Computed values

| Formula | Symmetry | Case | Theory | Result | experiment |
|---|---|---|---|---|---|
| SrZrSb2 | No. 166 | - | PET-MAD-S 1.6 (machine-learned potential) | volume 30 Å³/atom | - |
| Sr2NbTiO6 | No. 123 | at 4 gigapascals | MACE-MPA-0 (machine-learned potential) | volume 13 Å³/atom | - |
| wurtzite CdS | No. 186 | - | DFT-PBE | volume 26 Å³/atom | volume = 25.12 Å³/atom (diffraction) |
| ZrSi | No. 216 | - | vdW-DF-cx | calculated bandgap 0.0 eV | ZrSi (phase not stated): band gap = 0 eV (metallic, no gap) |
| Hf5CuSn3 | P63/mcm | - | DFT-PBE | electronic density of states near the Fermi level (within about 0.4 eV) 0.706 states/eV per atom | - |
| Cd3MgTe4 | Cmmm | - | PET-OMat-S (machine-learned potential) | volume 28 Å³/atom | - |
| Hf2Ag | No. 139 | - | AM05 | electronic density of states near the Fermi level (within about 0.2 eV) 0.411 states/eV per atom; average Fermi velocity 4.741 10⁵ m/s | - |
| Zr4TiN5 | No. 12 | ε_biax = +1.5% in the (001) plane | DFT-PBE | volume 12 Å³/atom | - |